r²SCAN predicts that CrTaN2 (R3m, No. 160) has an energy of formation of -1.1 eV per atom.
r²SCAN gives ScGaHfO5 (P2/m, No. 10) an energy of formation of -3.3 eV per atom.
r²SCAN gives ZnHfF6 (Pmn2_1, No. 31) (no spin) a density of 5.99 g/cm³ and a cohesive energy of 5.12 eV/atom.
r²SCAN predicts that La5Ni2As (P2_1/m, No. 11) has a density of 6.69 g/cm³, an energy above competing phases of 60 meV/atom, a cohesive energy of 4.54 eV/atom and a states at Fermi level of 0.83 per eV per atom.
r2SCAN+U gives Cu3FeSc3RhO9 (P3m1, No. 156) a gain of the lowest order found, collinear or not, over the try's own of 20.4 meV per magnetic atom, a gain of a non-collinear order with the crystal held of 23.5 meV per magnetic atom, an angle between the nearest spins that lie on no one line of 120 °, a gain of a non-collinear order over the lowest collinear one of 20.4 meV per magnetic atom, a gain of a non-coplanar order over the lowest flat or collinear one of 0.0 meV per magnetic atom and a lead of the lowest order, collinear or not, over parallel spins of 284 meV per magnetic atom.
rev-vdW-DF2 predicts that Pd2S3 (Pmmn) has a net moment of 0.0 μB per atom.
r²SCAN predicts that Y3HfPt4SnBi3 (P-43m, No. 215) has a net moment of 0.0 μB per atom.
r²SCAN predicts that Ca2C (C2/m, No. 12) (no spin) has a density of 1.95 g/cm³, a cohesive energy of 4.02 eV/atom and a states at Fermi level of 0.544 per eV per atom.
r²SCAN gives a (101)-oriented NbVMn6 surface (P4/mmm, No. 123) a surface energy of 2.0 J/m².
r²SCAN gives TeO3 (Fd-3m) a volume of 16 Å³ per atom. Experimentally, TeO3 (R-3c) has a volume of 11.35 Å³/atom (diffraction).
r²SCAN gives Sr2LaTi3H3O6 (P63/mmc) an energy of formation of -2.5 eV per atom.
HSE gives TiVF6 (Fm-3m, No. 225) a calculated least direct gap of 1.31 eV.
r²SCAN predicts that B4 MgSe has a bulk modulus of 50 GPa. Experiment gives MgSe (Fm-3m) a bulk modulus of 62.8 GPa (powder, energy-dispersive X-ray diffraction under pressure).
r²SCAN gives Fe5Al4 (I4/mmm, No. 139) a bulk modulus of 137 GPa.
r²SCAN gives AlV6N7 (R-3m, No. 166) a bulk modulus of 341 GPa.
r²SCAN predicts that Ba3Ru2P4 (Pnma, No. 62) has a volume of 26 Å³ per atom.